Calculated properties

r2SCAN gives intermetallic SrCa2Pt8Pd [No. 12] a cell parameter a of 9.390 Å, a unit-cell parameter b of 5.421 Å and a unit-cell edge length c of 9.323 Å.
HSE06 predicts that intermetallic NbCo5 [No. 65] (remark: doubtful: it includes the strain energy of another functional's geometry) has an E_f of 0.00 eV/atom.
optB88-vdW gives TiNb2Ru4Al [R-3m] a density of electronic states g(E) within roughly 0.4 eV on either side of the Fermi level of 0.603 states/eV per atom.
WC gives intermetallic WPd4(10-11) [No. 166] (9.5 Å slab) (remark: doubtful: it includes the strain energy of another functional's geometry) a specific surface energy of 2.24 J/m2.
rMS-RPBEl gives Fe8Si [I4/mmm] a magnetic moment of 0.95 μB per atom.
r2SCAN predicts that a Pd atom occupying a Ni lattice site (Pd_Ni) in magnesium nickel oxide Mg2NiO4 [No. 74] (1 of 8 replaced) has a substitutional energy of 0.90 eV.
r²SCAN+SOC gives a neutral Nb vacancy (site 6 of 6) in TaNb14Ir [Cmmm] (32-atom cell) a density of electronic states g(E) within roughly 0.4 eV on either side of the Fermi level of 1.109 states/eV per atom.
SOGGA11 gives a Sb atom occupying a Ge lattice site (Sb_Ge) in wurtzite-derived GeMnN2 (1 of 8 replaced) a calculated widest gap in the density of states around E_F of 0.229 eV and a calculated energy of the lowest unoccupied state relative to the highest occupied state of 0.000 eV. In the lab, undoped GeMnN2 (Pna21) shows a band gap of 2.5 eV (powder, diffuse reflectance).